Simulation summary

According to PBEsol, NbSnSr₂O₆ [#25] has a ΔHf of -2.61 eV per atom.
According to PBE, AlGaN₂ [#156] (biaxially strained by +0.5% in the (0001) plane) has an out-of-plane strain ε⊥ for the (0001) orientation of -0.238 %.
According to rev-vdW-DF2, AsI₃ [#148] (+1.6% uniaxial deformation along [11̄00], cell otherwise fixed) has a strain energy per atom of 0.907 meV per atom and a uniaxial stress (tension positive) of 0.534 GPa.
According to r²SCAN, RuNiSi2 [P21] (-1% uniaxial strain along [010]) has a theoretical electronic band gap of 0.00 eV.
At the MACE-MPA-0+D3(BJ) (machine-learned potential) level, Sn [I4/mmm] shows a C44 of 17.14 GPa, an isotropic Poisson ratio (VRH) of 0.371, an empirical Vickers hardness estimate of 1.685 GPa, a longitudinal acoustic velocity (polycrystalline average) of 3.165 km s⁻¹, a transverse sound velocity vt of the polycrystalline aggregate of 1.433 km s⁻¹ and a Debye temperature from elastic constants of 145.3 K. Experimentally, Sn (I41/amd) has a Vickers hardness of 5 kgf/mm², a longitudinal speed of sound of 3.3 km/s (isotropic) and a transverse speed of sound of 1.67 km/s (polycrystal, 295 K). Experimentally, Sn (phase not stated) has a Debye temperature of 200 K (low-temperature limit). Experimentally, Sn (tetragonal, I41/amd) has a Poisson's ratio of 0.33 (298 K).
At the AM05 level, B1 LaS shows a near-Fermi-level density of states (DOS, window half-width ≈ 0.2 eV) of 0.545 states/eV per atom, an average Fermi velocity of 7.252 10⁵ m/s, a Hill shear modulus of 43.26 GPa, a Hill Young's modulus EH of 111.5 GPa, a C11 of 214.1 GPa and a C12 of 24.66 GPa.
According to LDA, CdNi3O4 [Pm-3m] (-0.5% uniaxial strain along [111]) has a near-Fermi-level density of states (DOS, window half-width ≈ 0.2 eV) of 0.834 states/eV per atom.
At the PBE level, TiSiO₄ [#166] (using the GeSiO₄ cell parameters) shows an average distance from each atom to its closest neighbor of 1.658 angstrom and a mean Ti-site bond distance (CN = 4) of 1.742 angstrom.
At the PBEsol level, fluorite-type CoSi₂ [#225] (uniaxial [111] strain of +1%) (remark: without LO-TO splitting) shows a highest optical phonon frequency at Γ of 344 1/cm.
At the r2SCAN+rVV10 level, MgGe₂ZrO₅ [#156] (biaxially strained by -0.75% in the (0001) plane) shows a unit cell dimension a of 3.182 angstrom, a lattice constant c of 15.39 angstrom, a volumetric mass density of 4.193 g cm⁻³, an average distance from each atom to its closest neighbor of 2.010 angstrom, a minimum first-shell coordination distance d_min of Ge of 2.039 angstrom and a distance from Ge to its farthest first-shell neighbor of 2.041 angstrom.
At the PBE level, a sheet of MoReS4 shows a work function of 4.46 eV.
According to HSE06@PBE, BiKTe₂ [#166] (biaxially strained by -0.8% in the (0001) plane) has a theoretical Eg^dir of 1.825 eV.
According to PET-MAD-S 1.6 (machine-learned potential), NaAsF₄ [#166] has a min. optical phonon freq. at Γ (imag. as negative) of -250.9 1/cm.
According to vdW-DF-cx, AlB₃N₂P₂ [#156] has a near-Fermi-level density of states (DOS, window half-width ≈ 0.2 eV) of 0.234 states/eV per atom.
At the PBE level, AlIn₄As₂Sb₃ [#160] shows a unit cell dimension a of 4.508 angstrom, a lattice constant c of 55.26 angstrom, a volumetric mass density of 5.130 g cm⁻³ and an average distance from each atom to its closest neighbor of 2.708 angstrom.
At the PBEsol level, CuPdLa₂Sb₄ [#115] (biaxially strained by +3% in the (001) plane) shows a cell volume per atom of 25.1 A^3/atom.
At the PBE level, zinc-blende CdS (uniaxial [111] strain of +1%) shows a unit cell dimension a of 5.924 angstrom, a volumetric mass density of 4.616 g cm⁻³, an average distance from each atom to its closest neighbor of 2.564 angstrom, a minimum first-shell coordination distance d_min of S of 2.564 angstrom, a distance from S to its farthest first-shell neighbor of 2.569 angstrom and a mean transverse normal strain of -0.290 %. When unstrained CdS (cubic, F-43m) is measured, a = 5.832 Å (300 K) and the density is 4.82 g/cm³.
At the SevenNet-l3i5 (machine-learned potential) level, Sn₂In₃CuAg₂ [#6] (remark: doubtful: it relaxed to a cell whose proportions differ from the given one's by over 8%) shows a ΔHf of 0.03 eV per atom.
According to HSE06, YScGaN3 [P3m1] (-2.4% biaxial strain in the (0001) plane) has a theoretical Eg^dir of 2.751 eV.
According to PBE, a sheet of Ge2SSe has an ionization energy of 4.19 eV.
At the PBEsol level, Mn₄MgO₈ [#166] shows a ΔHf of -1.87 eV per atom.
According to PET-MAD-S 1.6 (machine-learned potential), TlZnGe [#186] has a ΔHf of 0.18 eV per atom.
At the rSCAN level, InAu₄P [#216] (remark: doubtful: it includes the strain energy of another functional's geometry) shows a ΔHf of 0.27 eV per atom.
According to LDA, 1T-NbS₂ has a cell volume per atom of 17.7 A^3/atom.
According to PET-OMAD-S+D3(BJ) (machine-learned potential), HfSi₅C₆ [#156] has a min. optical phonon freq. at Γ (imag. as negative) of -87.92 1/cm.
At the PET-OMAD-S (machine-learned potential) level, Ge₅Si₇ [#156] (uniaxial [11̄00] strain of -1%) shows a strain energy per atom of 0.764 meV per atom and a uniaxial stress (tension positive) of -1.195 GPa.
At the PET-OMat-S (machine-learned potential) level, TiZrMn₂O₆ [#146] (uniaxial [11̄00] strain of +0.5%) shows a cell volume per atom of 12.0 A^3/atom.
At the WC level, NbTiN₂ [#123] (remark: doubtful: it includes the strain energy of another functional's geometry) shows a relative energy E_rel (reference: Pmm2 structure) of -107.7 meV per atom.
At the LDA level, TaMoIrCo5 [Amm2] shows a net spin moment of 0.00 μB per atom.
According to GW (G₀W₀@PBE), Cs₂SeBr₆ [#225] has a theoretical Eg^dir of 3.419 eV.
At the PBEsol level, PdBi [#194] shows a unit cell dimension a of 4.263 angstrom, a lattice constant c of 5.617 angstrom, a volumetric mass density of 11.85 g cm⁻³, an average distance from each atom to its closest neighbor of 2.821 angstrom, a minimum first-shell coordination distance d_min of Pd of 2.808 angstrom and a distance from Pd to its farthest first-shell neighbor of 2.834 angstrom. Experimentally, it has a = 4.23, c = 5.69 Å (sobolevskite) and a density of 11.88 g/cm³ (sobolevskite, X-ray density).
According to PBE+D3(BJ), PbSiP₂ [#156] (at p = 8 GPa) has a min. optical phonon freq. at Γ (imag. as negative) of -35.69 1/cm.